AlInPt (space group F-43m), +1.2% biaxial strain in the (001) plane by GGA-PBEsol -> atomic volume 19.6 Å³/atom
GaB4P5 (space group Cm) by GGA-PBE (remark: doubtful) -> harmonic mean of the directional hole effective masses 0.318 m0
PtTiS4 (space group P2/m), on the lattice of HfPtS4 by TASK -> harmonic mean of the directional hole effective masses 0.687 m0
In3Sc4N7 (space group R-3m), R-3m order with 29% unlike pairs by r²SCAN (remark: doubtful: it includes the strain energy of another functional's geometry) -> relative energy vs. R3m ordering 0.409 meV per atom
HfTiO4 (space group Cm), -2% uniaxial strain along [010] by GGA-PBE (remark: doubtful) -> m_e* 3.59 m0
VAsBr, 2D sheet, +2% biaxial strain in its plane by GGA-PBEsol -> net magnetic moment μ 0.18 μ_B/atom
TaNbW2Se8 (space group Pm) by r²SCAN -> electronic density of states near the Fermi level (within about 0.4 eV) 0.552 states/eV per atom
CuAgCo (space group Imm2), at 6 GPa by GGA-PBEsol (remark: doubtful: the average over energy may be far from the value at the Fermi level itself, and can even change the other way) -> electronic density of states near the Fermi level (within about 0.2 eV) 1.344 states/eV per atom
SnSF2 (space group P4/mmm) by WC -> electronic density of states near the Fermi level (within about 0.2 eV) 0.859 states/eV per atom, Fermi-surface average of v_F 1.698 10⁵ m/s
MgSrS2 (space group R-3m) by LAK -> harmonic mean of the directional hole effective masses 0.555 m0
GeSc4Te7 (space group P-3m1), +1.6% biaxial strain in the (0001) plane by GGA-PBE -> m_e* 0.66 m0
GaInNSb (space group Pmm2) by DFT-LDA (remark: doubtful: it includes the strain energy of another functional's geometry) -> formation energy 0.04 eV/atom
zinc-blende GaN (space group F-43m), +1.6% uniaxial strain along [001] by DFT-LDA (remark: without LO-TO splitting) -> ω_max(Γ) 553 cm-1 [observed: unstrained GaN (F-43m): highest zone-centre phonon 552 cm⁻¹]
cubic perovskite TiSrO3, on the lattice of BaTiO3 by AM05 -> calculated minimum direct energy gap 2.107 eV [observed: unstrained TiSrO3 (cubic perovskite, Pm-3m): smallest direct gap 3.77 eV (single crystal, 300 K, spectroscopic ellipsometry)]
PdCo2Ge (space group Fm-3m) by GGA-PBEsol -> theoretical density 10.03 g/cc, avg. NN distance r_NN 2.518 Å, lattice parameter a 5.815 Å, mean distance d_avg of the 8 nearest atoms from the Pd site 2.518 Å
NiScP (space group F-43m) by r²SCAN -> atomic volume 15.1 Å³/atom